Calculated properties

SnCSi2O8 in P3m1 by r²SCAN -> theoretical E_g 3.35 eV
tetragonal LaScSi in I4/mmm by GGA-PBEsol -> theoretical E_g 0.00 eV
trigonal K3Cl2Br in P-3m1, +2% biaxial strain in the (0001) plane, other dimensions held by GGA-PBE -> theoretical E_g 4.37 eV
trigonal NbWMo in P3m1 by rSCAN -> theoretical E_g 0.00 eV
trigonal Cd2STe in P3m1, +3% biaxial strain in the (0001) plane, other dimensions held by r²SCAN -> theoretical E_g 0.50 eV
tetragonal SnSi3 in P-4m2, +2.4% shear strain between [001] and [100] by HSE06@PBE -> theoretical E_g 0.66 eV
tetragonal RbNaMg2F6 in P4/mmm by PBE0@PBE -> theoretical E_g 9.66 eV
monoclinic Na3Li3CdBr8 in C2/m, -1.5% biaxial strain in the (100) plane by PW91 -> theoretical E_g 3.58 eV
trigonal CsAu3AsCl in P3m1, on the lattice of CsAu3PCl by HSE06@PBE -> theoretical E_g 1.01 eV
SiGe3C4 in P-43m, -1% uniaxial strain along [001] by GGA-PBEsol -> theoretical E_g 1.53 eV
SnPb2S3 in Immm by HSE (remark: doubtful: the step to a band edge, which was taken from another method's bands, may not hold here) -> theoretical E_g 0.00 eV
monoclinic SnPb3Se2Te2 in Pm by HSE06@PBE (remark: doubtful: the step to a band edge, which was taken from another method's bands, may not hold here) -> theoretical E_g 0.58 eV
AgCuAl2 in P4mm, on the lattice of AgCuIn2 by r²SCAN -> theoretical E_g 0.00 eV
tetragonal CaOsO2Se in P4/mmm, at 12 GPa by DFT-LDA -> theoretical E_g 0.00 eV
trigonal Sc2O3 in P-3m1 by PW91 -> theoretical E_g 3.50 eV; vs expt.: Sc2O3 (Ia-3): band gap 6.0 eV (approximate)
tetragonal Zr2N in P42/mnm, +3.6% uniaxial strain along [001] by GGA-PBEsol -> theoretical E_g 0.00 eV
Mg3Zn5O8 in Pm by HSE06@PBE -> theoretical E_g 3.46 eV
tetragonal NbP in I41md, +1% biaxial strain in the (001) plane, other dimensions held by GGA-PBEsol -> theoretical E_g 0.00 eV; vs expt.: unstrained NbP (I41md): band gap 0 eV (a metal, no gap)
orthorhombic MgCuO2 in Pmn21 by r²SCAN -> theoretical E_g 0.00 eV
tetragonal YTaO4 in I-4m2 by HSE -> theoretical E_g 3.93 eV; vs expt.: YTaO4 (phase not stated): optical gap 5.2 eV (luminescence excitation spectrum)
CsLiPb2Cl6 in P4/mmm, at 3 GPa by GGA-PBEsol -> theoretical E_g 2.01 eV
monoclinic W2Mo2S7Se in Pm, -1% uniaxial strain along [010] by GLLB-SC -> theoretical E_g 1.24 eV
rhombohedral HfZr2NbO8 in R-3m, at 2.5 GPa by AM05 -> theoretical E_g 0.00 eV
rutile TiO2 by HSE -> theoretical E_g 3.24 eV; vs expt.: band gap 3.0 eV (rutile, bulk)